CuAl (space group R3̄m), neutral missing aluminum atom (VAl), 32-atom simulation cell / DFT (r2SCAN) / mean density of states in a window of roughly ±0.4 eV centred on EF 0.329 states/eV per atom
NiFe₃As₂ (space group Pmn2₁) / DFT-PBEsol / magnetic moment per atom 0.67 Bohr magnetons per atom
MnP-type PdSi (space group Pnma), (001) facet, 15.4 Å slab / DFT-PBE / theoretical band gap 0.00 eV [expt.: bulk PdSi (B31, Pnma): band gap 0 eV (a metal, no gap)]
Ga₃PAsSb (space group P3m1) / DFT-PBEsol / a-axis lattice constant 4.057 Å / c lattice constant 9.964 Å / crystal density 5.107 g/cm^3 / mean nearest-neighbour (NN) spacing 2.434 Å / shortest interatomic distance d_min 2.364 Å
InAl₃ (space group I4/mmm) / DFT-PBEsol / V/N 18.6 Å³/atom
KCsBr₂ (space group R3̄m) / DFT-PBEsol / directionally averaged hole effective mass (harmonic mean) 1.441 m_e
α-Ga₄GeO₈ / DFT-PBEsol / a-axis lattice constant 12.25 Å / unit cell dimension b 3.015 Å / c lattice constant 9.409 Å [expt.: a = 12.169, b = 3.005, c = 9.414 Å (diffraction, on the paper's own axes)]
Ge₄Te₃SSe₄, nanosheet / DFT-PBE (remark: doubtful: the cell and its end members may not have kept one structure) / alloy formation energy referenced to the corresponding GeSSe and GeTeSe sheets 5.436 meV per atom
SnZnAg₂O₄ (space group C2/m), (010) facet, 6.4 Å slab / DFT-PBE / theoretical band gap 0.46 eV
FeMnGe₂ (space group P2₁), (100) facet, 4.6 Å slab / DFT (LDA) / magnetic moment per atom 1.22 Bohr magnetons per atom
ZnBaAsF (space group P4/nmm), substitutional aluminum impurity at the zinc site (AlZn), doped with 25% aluminum / DFT-PBEsol / a-axis lattice constant 4.290 Å / c lattice constant 9.182 Å / average of the 4 shortest interatomic distances from the doping site 2.545 Å / relative variation of the volume per atom 1.238 %
AlIn₅As₄P₂ (space group Pmm2) / DFT (r2SCAN) / crystal density 5.028 g/cm^3 / mean nearest-neighbour (NN) spacing 2.536 Å / a-axis lattice constant 4.210 Å / unit cell dimension b 12.68 Å / c lattice constant 5.954 Å / mean separation ⟨d⟩ between phosphorus and its 4 closest neighbors 2.534 Å